First-principles data

[DFT (PBEsol)] InBN2 (P-4m2): compression modulus = 220 GPa
[DFT-LDA] rock-salt BaO (Fm-3m), at 1.5 GPa: compression modulus = 93 GPa [measured: BaO (rock salt, Fm-3m) at ambient pressure: bulk modulus = 73.97 GPa (296 K, adiabatic, Hill average of single-crystal constants, ultrasonic pulse)]
[r2SCAN meta-GGA] NaLi2P (Fm-3m, No. 225): compression modulus = 41 GPa
[DFT (PBE)] B3P2N (Imm2, No. 44): compression modulus = 198 GPa
[PET-OMAD-S (machine-learned potential)] Ga3AlSb4 (R3m, No. 160): compression modulus = 48 GPa
[PET-OMAD-S (machine-learned potential)] SrGaGeH (P3m1, No. 156): compression modulus = 49 GPa
[r2SCAN meta-GGA] Ti2MoCN2 (I4/mmm, No. 139): compression modulus = 309 GPa
[RPBE] AlGa2 (Fm-3m, No. 225): compression modulus = 47 GPa
[DFT (PBEsol)] TaNbC (P3m1, No. 156), m/n superlattice, m = 1, n = 1: compression modulus = 254 GPa
[r2SCAN meta-GGA] TaNbSi (P3m1, No. 156): compression modulus = 165 GPa
[PET-OMAD-S (machine-learned potential)] sodium oxide (Fm-3m, No. 225), pressurized to 2.5 GPa: compression modulus = 59 GPa [measured: Na2O (Fm-3m) at ambient pressure: bulk modulus = 55.6 GPa (synchrotron powder X-ray diffraction in a diamond anvil cell)]
[DFT (PBEsol)] NbMo3 (P2/m): compression modulus = 256 GPa
[DFT (PBEsol)] LiTlGe (F-43m): compression modulus = 41 GPa
[PET-OMat-S (machine-learned potential)] IrRhPt2 (P3m1, No. 156): compression modulus = 257 GPa
[DFT (PBEsol)] MgCN2 (R-3m): compression modulus = 104 GPa
[PET-MAD-S 1.6 (machine-learned potential)] TiRhAl2 (P-6m2, No. 187): compression modulus = 125 GPa